LDA run on BiAlRbH in P3m1 finished: mean atomic volume = 26.0 Å^3/atom
GGA-PBEsol run on Al2Zn3CdAg2S8 in P1 finished: mean atomic volume = 20.6 Å^3/atom
GGA-PBEsol run on hexagonal FeTe finished: mean atomic volume = 17.3 Å^3/atom; vs experiment: volume 17.67 Å³/atom (diffraction)
HSE run on SnCuNiMg in F-43m finished: mean atomic volume = 15.1 Å^3/atom
HISS+SOC run on InHg2AgSe2S2 in Cm finished: mean atomic volume = 26.4 Å^3/atom
r²SCAN run on In2Sc2GaN5 in C2/m finished: mean atomic volume = 11.6 Å^3/atom
GGA-PBEsol run on RuMn4Ta in F-43m, -1% biaxial strain in the (111) plane finished: mean atomic volume = 11.9 Å^3/atom
SOGGA11 run on PtRh2Ti3 in P4/mmm finished: mean atomic volume = 15.4 Å^3/atom
EAM (force field) run on PtCo3Mo2 in P-6m2 finished: mean atomic volume = 13.4 Å^3/atom
mBEEF run on SnSi5C2 in Amm2 finished: mean atomic volume = 15.6 Å^3/atom
GGA-PBEsol run on PbN3Cl in P2_1/m, +0.8% uniaxial strain along [001] finished: mean atomic volume = 16.7 Å^3/atom
r²SCAN run on SnAgBaNaS4 in I-4, at 3 GPa finished: mean atomic volume = 24.2 Å^3/atom